DFT results

According to PET-OMAD-S (machine-learned potential), monoclinic Au-Ag-Sn compound Au8AgSn2 [C2/m] has a volume of 18.2 Å³ per atom.
At the DFT-PBEsol level, triclinic Li2 Si1 Te4 Zn1 [P1] shows a volume of 28.0 Å³ per atom.
At the optB88-vdW level, rhombohedral Ca-Rh-Pt compound Ca2Rh3Pt [R-3m] (external pressure of 2.5 GPa) shows a volume of 17.8 Å³ per atom.
At the rVV10 level, monoclinic C4H8Cl2N8Zn [P2_1/c] shows a volume of 11.6 Å³ per atom. In the lab, it shows a volume of 12.12 Å³/atom (293 K, diffraction).
According to SevenNet-l3i5 (machine-learned potential), Ti2Cu3 [I4/mmm] (-1% biaxial strain in the (001) plane) has a volume of 13.9 Å³ per atom. Experimentally, unstrained Ti2Cu3 (I4/mmm) has a volume of 13.77 Å³/atom (diffraction).
At the DFT-PBEsol level, tetragonal As2 Mg4 P2 Pb1 [P4/mmm] shows a volume of 24.3 Å³ per atom.
At the SevenNet-0 (machine-learned potential) level, cubic Ta-Mo-Ni-Al compound TaMoNiAl [F-43m] (-0.75% [001] uniaxial strain) shows a volume of 14.9 Å³ per atom.
At the r2SCAN+D3(BJ) level, C10H8Br2Fe [P21] (at 2 GPa) shows a volume of 10.2 Å³ per atom. In experiments on C10H8Br2Fe (P21) at ambient pressure, the volume is 11.53 Å³/atom (100 K, diffraction).
According to DFT-PBEsol, KAu2P [I-42d] has a volume of 29.9 Å³ per atom.
At the DFT-PBEsol level, RbMgSb [P4/nmm] shows a volume of 33.3 Å³ per atom.
At the DFT-PBEsol level, cubic Hf-Pb compound Hf3Pb [Pm-3m] shows a volume of 21.4 Å³ per atom.
At the HSE12s level, orthorhombic niobium iridium silicide NbIrSi [Pnma] shows a volume of 14.5 Å³ per atom. In experiments on NbIrSi (Pnma), the volume is 14.76 Å³/atom (diffraction).